Simulation summary

Q: What does LDA give for CrFeGe2 (Fm-3m)?
A: The mean atomic volume is 12 Å³ per atom.

Q: What does SevenNet-0 (machine-learned potential) give for V4W2MnFe (Pmm2)?
A: The mean atomic volume is 13 Å³ per atom.

Task: estimate the PBEsol result for La2ZrTiGe2 (P-4m2).
Answer: mean atomic volume 23 Å³ per atom

Q: What does PET-OMat-S (machine-learned potential) give for Zn2CrWN4 (P3m1) (2/2 SL)?
A: The mean atomic volume is 10 Å³ per atom.

Q: What does r²SCAN give for Ti3Sb (Cmcm)?
A: The mean atomic volume is 18 Å³ per atom.
Measurements on Ti3Sb (Pm-3n) find a volume of 17.76 Å³/atom (diffraction).

Q: What does PET-OMat-S (machine-learned potential) give for cobalt monosilicide (CoSi) (Pnma)?
A: The mean atomic volume is 12 Å³ per atom.

Q: What does PET-MAD-S 1.6 (machine-learned potential) give for Sc2TaNbN4 (P3m1) (3/3 SL)?
A: The mean atomic volume is 11 Å³ per atom.

Task: estimate the PBEsol result for LaRhPdSbAs (P4/nmm).
Answer: mean atomic volume 20 Å³ per atom

Q: What does MACE-MPA-0 (machine-learned potential) give for MgAs2 (I4122)?
A: The mean atomic volume is 25 Å³ per atom.

Task: estimate the PBEsol result for Mn2Co2Pt2AlGa (P-4m2) (1/1 SL).
Answer: mean atomic volume 13 Å³ per atom

Task: estimate the r²SCAN result for B2 VRu (Pm-3m).
Answer: mean atomic volume 13 Å³ per atom
As measured, it has a volume of 13.37 Å³/atom (diffraction).

Q: What does r²SCAN give for MgLa2N2 (I4/mmm)?
A: The mean atomic volume is 19 Å³ per atom.

Task: estimate the SevenNet-0 (machine-learned potential) result for YGaSiGe (P4/mmm) (1/1 SL).
Answer: mean atomic volume 20 Å³ per atom

Q: What does r²SCAN give for BaLaNO (R3m)?
A: The mean atomic volume is 20 Å³ per atom.

Task: estimate the PBEsol result for Sr3CaCuAgSb2 (Pm) (2/2 SL).
Answer: mean atomic volume 28 Å³ per atom

Q: What does PET-OMat-S (machine-learned potential) give for MnCo2Al2Ga2 (P4mm) (1 + 1 superlattice)?
A: The mean atomic volume is 13 Å³ per atom.

Q: What does PBEsol give for AuIn2Sn2Sb (P2/c) (2 + 2 superlattice)?
A: The mean atomic volume is 27 Å³ per atom.

Q: What does PBEsol give for SnPbTe2 (P4/nmm) (2 + 2 superlattice)?
A: The mean atomic volume is 32 Å³ per atom.

Q: What does EAM (force field) give for Ti2Pt2CuPdAu2 (P-4m2) (1/1 SL)?
A: The mean atomic volume is 16 Å³ per atom.

Q: What does PBEsol give for Al2SeS (Cmmm) (1/1 SL)?
A: The mean atomic volume is 18 Å³ per atom.

Task: estimate the OFR2 result for NaLaNiCuAs2 (P3m1) (1/1 SL).
Answer: mean atomic volume 20 Å³ per atom

Q: What does PET-OMat-S (machine-learned potential) give for Mo3W3Si2 (R-3) (2/2 SL)?
A: The mean atomic volume is 15 Å³ per atom.

Task: estimate the r²SCAN result for RbO (Cmce).
Answer: mean atomic volume 22 Å³ per atom

Task: estimate the MACE-MPA-0 (machine-learned potential) result for Hf4IrNi2Zn (R-3m).
Answer: mean atomic volume 17 Å³ per atom